## atomic H adsorbed on Mo(321) precovered with 13.5 H per nm², 1.11 nm² cell
optB88-vdW//rev-vdW-DF2 results
remark: the same calculation in rev-vdW-DF2 missed its lab check on clean surfaces
formation energy referenced to gas-phase H2: -0.36 eV
ΔE_ads relative to the clean surface (positive = weaker adsorption): 0.39 eV

## hafnon (HfSiO4), Y_Si
r2SCAN with HSE06 band edges + a polaron self-interaction correction results
remark: less sure for a partly filled d or f shell; the host's gap may be too narrow; the carriers probably lie mostly on the host's atoms; this method missed its lab check
(0/-1) acceptor level above the valence band: 2.22 eV
(0/-1) acceptor level below the conduction band: 5.03 eV

## amorphous InGaZnO_x (In/Ga/Zn molar ratio 1/1/2), O atom (bonded to 1 In, 1 Ga and 2 Zn; 2.67 Å from the defect) at interstitial H (charge -1; as H on metal; nearest metals Zn at 1.7 Å, In at 1.9 Å, Zn at 3.2 Å, Ga at 3.3 Å and Ga at 3.3 Å)
HSE06 on r2SCAN geometries results
remark: such values missed their lab check; a learned potential made the glass; usually not the lowest form at this charge
¹⁷O C_Q: -2.65 MHz

## reaction 31 NiCp(NO)(g) + 6 Si2Cl6(g) + 67/2 H2(g) → Ni31Si12(s) + 31 CpH(g) + 31 NO(g) + 36 HCl(g)
optB88-vdW//rev-vdW-DF2 results
remark: this method missed its lab check, putting depositions too far uphill
E_elec(products) − E_elec(reactants): 38.41 eV
ΔrG at 200 °C, pi = 1 bar for every gas: 15.57 eV
ΔrG at 300 °C, pi = 1 bar for every gas: 10.74 eV
ΔrG at 400 °C, pi = 1 bar for every gas: 6.04 eV

## clean Co(0001) surface, surface Co atom (bonded to 9 Co, and to Cl and Mo of the adsorbate; 0.1 Å above the adsorbate-free surface's top heavy atom; one of 4 alike) beside intact adsorbed MoCl5, coverage 1.19 × 10¹⁴ cm⁻²
r2SCAN ΔSCF on r2SCAN+rVV10 geometries results
remark: its lab check passed, but had no case like this; its calibration, in a metal, may not carry over; at best metastable, as a reacted form is lower; about the mean of a spin-split line
Co 2p3/2 binding energy (referenced to the Fermi level, calibrated to one measured line): 778.22 eV

## isolated neutral Xe–Hg diatomic system, lowest electronic state found, head-on collision, vs. center-of-mass energy
scalar-relativistic ωB97M-V results
remark: not checked against measurements
distance of closest approach at 1000 eV: 0.784 Å
distance of closest approach at 3000 eV: 0.575 Å

## gas-phase reaction MoMe6 → MoMe5 + Me
PBE0-D3(BJ) results
interatomic distance from molybdenum to the carbon atom of the leaving ligand in the reactant: 2.170 Å
total Wiberg-Mayer bond index to the leaving ligand: 0.86
relaxed bond force constant k_relaxed for the bond that dissociates: 176 N/m
Bader fragment charge of the leaving ligand before dissociation: -0.27 e
De to unrelaxed fragments: 205 kJ/mol

## B2 LiPd
PBEsol results
unit-cell edge length a: 2.938 Å
experiment: a = 2.986 Å (diffraction)

## Br_Co in CoSi2(110) (Co/Si-terminated, site depth 1.9 Å)
r2SCAN+rVV10 on rescaled rev-vdW-DF2 geometries results
remark: the same calculation in rev-vdW-DF2 missed its lab check on pure metals; metastable, as the impurity lies over 1 eV lower away from the site
ΔE_sub for μ(Br) = E(HBr gas) − ½ E(H2 gas) and μ(Co) = E(FM solid Co): 3.81 eV
E_seg (vs. equivalent site 3.8 Å deep, negative when this site is preferred): -0.49 eV

## amorphous InGaZnO4 with a low mass density of 5.53 g cm⁻³, Ga atom (bonded to 4 O; 3.93 Å from the defect) at an O vacancy (charge +2; the missing O was bonded to 1 In, 1 Ga and 1 Zn; nearest metals Zn at 2.4 Å, In at 2.5 Å, Ga at 2.7 Å, Zn at 3.0 Å and In at 3.2 Å)
r²SCAN results
remark: such values missed their lab check; a learned potential made the glass
⁷¹Ga quadrupolar coupling constant C_Q: 18.0 MHz
EFG tensor asymmetry: 0.70

## amorphous InGaZnO_x (In/Ga/Zn molar ratio 1/2/1), Zn atom (bonded to 4 O; to 5 O without the defect; 2.42 Å from the defect) at an O vacancy holding two H (charge 0; as two H on metals; the missing O was bonded to 1 In, 2 Ga and 1 Zn; nearest metals Ga at 1.8 Å, Ga at 2.1 Å, In at 2.1 Å, Zn at 2.6 Å and Zn at 3.6 Å)
HSE06 on r2SCAN geometries results
remark: such values missed their lab check; a learned potential made the glass
⁶⁷Zn quadrupole coupling C_Q (eQV_zz/h): 25.4 MHz

## wz-Ga0.75Sc0.25N with O impurities on 12.5% of anion lattice sites, compensated by vacancies on 4.17% of cation lattice sites, fully relaxed, single Ga34Sc12N42O6 SQS, single domain
PBEsol results
remark: not checked against measurements
elastic constant C11: 258 GPa
elastic constant C12: 126 GPa
elastic constant C13: 101 GPa
elastic constant C33: 228 GPa
elastic constant C44: 71 GPa

## coincidence interface of Ru(0001) with O-terminated α-quartz SiO2(0001), 13:4 coincidence cell, rotation angle 13.9°, SiO2 strained by -0.9% and -0.9%
RPBE results
remark: not checked against measurements; an idealized interface; the bare oxygen-rich face may have a lower form; its electronic or magnetic state is unsure
energy per unit area to cleave the Ru just behind its interfacial layer: 4.70 J m⁻²

## α-Al2O3 [R-3c], vacancy of Al, charge +2, spin 3/2, about C1 symmetry, nucleus: O with 4 Al at 1.86 to 2.06 Å, 2.29 Å from the atom with the most spin
HSE06 results
remark: a lower, rearranged state exists; the state is in doubt
¹⁷O A_iso: -11.4 MHz
¹⁷O anisotropic hfi parameter (A∥ − a)/2: -8.50 MHz
¹⁷O NQCC: 3.45 MHz
asymmetry parameter of the electric-field-gradient (EFG) tensor: 0.78
net spin within the atom's Voronoi cell: 0.146 electrons
atomic s spin population ρs (PAW sphere): 0.005 electrons

## amorphous gallium-zinc oxide (1:5 Ga:Zn), Ga atom (neighbours O at 1.80, 1.84, 1.89 and 1.89 Å; nearest metal Zn at 2.65 Å; 3.98 Å from the defect) at an O vacancy holding one H (charge 0; as H on metal; the missing O was bonded to 4 Zn; nearest metals Zn at 1.8 Å, Zn at 1.8 Å, Zn at 2.2 Å, Zn at 2.7 Å and Zn at 3.3 Å)
r²SCAN results
remark: a learned potential made the glass; it may ionize in a larger cell; this form is never the stable one in HSE06
s contribution to the local spin moment in the PAW sphere: 0.005 electrons
p-orbital spin population in the atom's PAW sphere: 0.004 electrons
nd↑ − nd↓ in the atom's PAW sphere: 0.000 electrons

## isolated neutral Nb–Re diatomic system, lowest state found, referenced to the free atoms
scalar-relativistic LDA results
remark: not checked against measurements; lacks spin-orbit coupling, which matters here
interatomic potential energy U(r) at r = 1.8 Å: -6.462 eV
interatomic potential energy U(r) at r = 2 Å: -7.391 eV

## anatase TiO2 with 1 Y for Ti and 1 interstitial H in 16 formula units, lowest arrangement found, stress-free, space group Pm
r2SCAN+rVV10 results
remark: not checked against measurements
smallest lattice constant: 3.795 Å
length of the intermediate cell axis: 3.800 Å
largest unit cell length: 9.721 Å
volume per formula unit: 35.04 Å^3
maximum displacement d_max from ideal sites: 0.56 Å

## chlorinated rutile TiO2(110), with 2.6 terminal Cl and 2.6 bridging Cl per nm², surface Ti atom (bonded to 5 O and Cl; 2.5 Å below the surface's top heavy atom; one of 7 alike)
PBEsol ΔSCF on r2SCAN+rVV10 geometries results
remark: its lab check passed, but had no case like this; its calibration, in a metal, may not carry over; less sure for a transition metal in a compound
Ti 2p3/2 XPS binding energy on the vacuum scale with single-line experimental calibration: 463.65 eV

## Σ11 (332)[1-10] symmetric tilt grain boundary in rock-salt TaC
r²SCAN results
remark: not checked against measurements; a lower structure may exist
grain-boundary energy γGB: 2.079 J m⁻²
interface excess volume per area: 0.17 Å

## α-cristobalite SiO2 (101) with silanol number αOH = 4.9 nm⁻² (single silanols), Mo atom (in C10H23MoN3; bonded to 3 N, and to O of the surface) of the adsorbed product of the step O-Mo(NtBu)2(NMe2)* + O → O-Mo(NtBu)2(NMeCH2)* + OH (earlier: Mo(NtBu)2(NMe2)2 binds at O-H and loses NMe2 as HNMe2), coverage 0.61 × 10¹⁴ cm⁻²
HSE06 ΔSCF on r2SCAN+rVV10 geometries results
remark: not checked against measurements; the product may have lower forms; about the mean of a spin-split line; less sure for a transition metal in a compound
core-level Mo 3d5/2 binding-energy shift (relative to Mo bonded to 4 N in gaseous Mo(NtBu)2(NMe2)2): 0.22 eV

## gas-phase dissociative ionization e⁻ + Cu(CNMe) → Cu + CNMe⁺ + 2 e⁻, CNMe: methyl isocyanide
ωB97M-V//ωB97X-D3(BJ) results
remark: not checked against measurements
thermochemical threshold Eth(0 K): 12.09 eV

## one Ti atom on free-standing monolayer 1H-WSe2 with a vacancy of one W and three of its Se neighbours (cut from the upper face)
rev-vdW-DF2 on r2SCAN+rVV10 geometries results
remark: the same calculation in r2SCAN+rVV10 missed its lab check
binding energy at the global-minimum site with respect to the free atom, positive if bound: 7.02 eV
saddle-point energy for passing through, measured from the free-atom limit: -6.90 eV
most favorable site energy, adatom on the perfect sheet as reference: -5.27 eV
ETS for penetration vs. adatom on the pristine sheet: -5.15 eV

## amorphous Si2N2O, one Ar atom, at one cell's bottleneck, in a ring of 6 Si, 5 N and 1 O atoms, centred 1.56 Å from the nearest atom of the undisturbed glass, closest contact Ar to O 2.23 Å
transition-state theory on r2SCAN+rVV10 results
remark: not checked against measurements; a learned potential made the glass; uncertain by an order of magnitude or more; a real film may be far more permeable
log10 permeability coefficient (mol m⁻¹ s⁻¹ Pa⁻¹) for that cell at 25 °C, dilute gas: -118.8
log10 permeability coefficient (mol m⁻¹ s⁻¹ Pa⁻¹) for that cell at 200 °C, dilute gas: -80.2
log10 permeability coefficient (mol m⁻¹ s⁻¹ Pa⁻¹) for that cell at 400 °C, dilute gas: -60.7
log10 permeability coefficient (mol m⁻¹ s⁻¹ Pa⁻¹) for that cell at 900 °C, dilute gas: -41.0

## diffusion of subsurface O toward the Cu(110) surface, 1.8 O/nm², subsurface (≤ 2.15 Å deep) → surface, most stable site of each
r2SCAN+rVV10 + harmonic transition-state theory on rescaled rev-vdW-DF2 geometries and vibrations results
log₁₀ k (T = 200 °C, k in s⁻¹): 8.0
log₁₀ k (T = 300 °C, k in s⁻¹): 8.8
log₁₀ k (T = 400 °C, k in s⁻¹): 9.5